SevenNet-l3i5 (machine-learned potential) gives nickel disilicide (Fm-3m) ((111) in-plane biaxial strain of -2%) a V/N of 13.3 Å³/atom. In the lab, unstrained NiSi2 (Fm-3m) shows a volume of 13.17 Å³/atom (diffraction).
PET-OMat-S (machine-learned potential) predicts that Li6BSi2 (P-62m) has a ΔE_f of 0.04 eV per atom.
r²SCAN predicts that Se3MoO12 (P4) (remark: doubtful: the gap is so narrow that the bands may be inverted) has a conduction-band effective mass of 0.53 mₑ.
PBEsol gives Sn4S7Te (R3m) ((0001) in-plane biaxial strain of +2%) a perpendicular strain ε_⊥ along the (0001) normal of -1.011 %.
LAK gives Ti2GeSiO8 (C2/m) a hole conductivity effective mass (directional harmonic mean) of 1.791 mₑ.
PBEsol predicts that CdCuO2 (P3m1) (uniaxial strain ∥ [0001]: +0.8%) has an average lateral strain of -0.355 %.
WC gives GaAl2PAs2 (P3m1) ((0001) biaxial strain, ε_∥ = +2%, ε_⊥ = 0) an E_strained − E_unstrained of 9.966 meV/atom and an avg. in-plane stress (+ = tension) of 3.488 GPa.
PBEsol gives NaMnVF6 (P4_2nm) a V/N of 12.7 Å³/atom.
EAM (force field) gives B2 WMo (Pm-3m) (-4.5% uniaxial strain along [111], other dimensions held) (remark: without LO-TO splitting) a highest Γ-point phonon frequency of 252 1/cm.
SevenNet-l3i5 (machine-learned potential) predicts that Zr2S3Te (R-3m) has a ΔE_f of -1.35 eV per atom.
EAM (force field) gives PtAu (P4/mmm) ((110) in-plane biaxial strain of +0.5%) a lowest optical phonon frequency at Γ (imaginary shown as negative) of 97.55 1/cm.
HSE06+D3(BJ)-ATM gives lanthanum lutetium oxide (R-3c) a computed band gap of 5.75 eV. In experiments on LaLuO3 (Pnma), the optical gap is 5.6 eV (at an unstated temperature, on a single crystal).
LAK predicts that TaWNi6 (P-6m2) ((0001) in-plane biaxial strain of -0.8%) has a near-Fermi-level density of states (DOS, window half-width ≈ 0.2 eV) of 0.503 states/eV per atom.
PBE+D3(BJ) predicts that CaBiS2F (P4/nmm) has a V/N of 21.1 Å³/atom.
PBE+D3(BJ) gives W3MoS8 (Imm2) a V/N of 17.4 Å³/atom.
PBE gives Mn2CoAgSb2 (R3m) a ΔE_f of 0.08 eV per atom.